compound; symmetry; method; result; experimental value
hexagonal LiTaS2 (lithium tantalum sulfide); P-6m2, #187; r2SCAN; "theoretical density 6.50 g cm⁻³; E_hull (compound itself excluded from the hull) 45 meV atom⁻¹; cohesion energy 5.26 eV per atom"; -
cubic Ti4Nb3Ga intermetallic; Im-3m, #229; PBE; "G-modulus 10 GPa; Young's modulus E 29 GPa"; -
Y2Mg7S10; Cm; HSE06; cell volume per atom 19.8 A^3/atom; -
trigonal KCu3S2 (potassium copper sulfide); P-3m1, #164; HSEsol; theoretical energy gap 2.34 eV; KCu3S2 (C2/m): band gap 1.46 eV (powder, UV-vis absorption)
ZnFeO2; C2/m; r2SCAN+U; theoretical density 6.37 g cm⁻³; -
orthorhombic Th3UO8 (thorium uranium oxide); Cmmm, #65; r2SCAN; "theoretical density 10.20 g cm⁻³; E_hull (compound itself excluded from the hull) 11 meV atom⁻¹; cohesion energy 7.89 eV per atom"; -
monoclinic PbHgF4 (lead mercury fluoride); P21/m, #11; LDA; theoretical Eg^dir 1.77 eV; -
rhombohedral Tl3Ac2Br15 (thallium actinium bromide); R32, #155; r2SCAN+rVV10; net magnetization 0.00 μB/atom; -
K2NiF4-type K2FeF4; -; r2SCAN+U; "maximum magnetic moment on an individual atom 3.44 μ_B; μ_0M_s 0.00 T; energy gain of the FM state over the most stable alternative spin configuration -29 meV per magnetic atom"; -
Rb2TeS2; Imm2; r2SCAN+rVV10; ΔHf -0.96 eV per atom; -
tetragonal AgCdF4 (silver cadmium fluoride); I4/mcm, #140; r2SCAN; cell volume per atom 13.3 A^3/atom; -
monoclinic Ni3Cm4O9; C2/m, #12; r2SCAN; "maximum magnetic moment on an individual atom 6.34 μ_B; μ_0M_s 0.00 T; energy gain of the FM state over the most stable alternative spin configuration -38 meV per magnetic atom"; -